{"formula": "3R-MoS2", "sg": "R3m", "case": "sheet, 3 layers", "xc": "PBE+D2", "remark": "doubtful", "conduction band minimum below the vacuum level [eV]": 4.2, "observed": "MoS2 (P63/mmc): electron affinity = 4 eV"}
{"formula": "AsIn₄P₃", "sg": "Cm", "case": "(010) facet, 6.3 Å slab", "xc": "PBEsol", "conduction band minimum below the vacuum level [eV]": 4.3}
{"formula": "LiAg3Cl4", "sg": "C2/m", "case": "(100) surface, 12.8 Å film", "xc": "MS2", "conduction band minimum below the vacuum level [eV]": 4.2}
{"formula": "zinc-blende gallium phosphide", "sg": "F4̄3m", "case": "(110) facet, 5.8 Å slab", "xc": "WC", "conduction band minimum below the vacuum level [eV]": 5.0, "observed": "electron affinity = 3.74 eV ((110) face, photoemission ionisation energy less the band gap)"}
{"formula": "MgO₄Zn₃", "sg": "P3m1", "case": "(112̄0) facet, 6.5 Å slab", "xc": "PBEsol", "conduction band minimum below the vacuum level [eV]": 4.1}
{"formula": "gallium selenide (GaSe)", "case": "atomically thin sheet", "xc": "PBEsol", "conduction band minimum below the vacuum level [eV]": 3.8}
{"formula": "diamond cubic silicon", "sg": "Fd3̄m", "case": "(110) facet, 11.5 Å slab, dangling bonds saturated with H", "xc": "WC", "conduction band minimum below the vacuum level [eV]": 3.8}
{"formula": "germanium telluride (GeTe)", "case": "film with its surfaces parallel to the (112̄0) planes, around 13 Å in thickness", "xc": "rev-vdW-DF2", "conduction band minimum below the vacuum level [eV]": 4.3}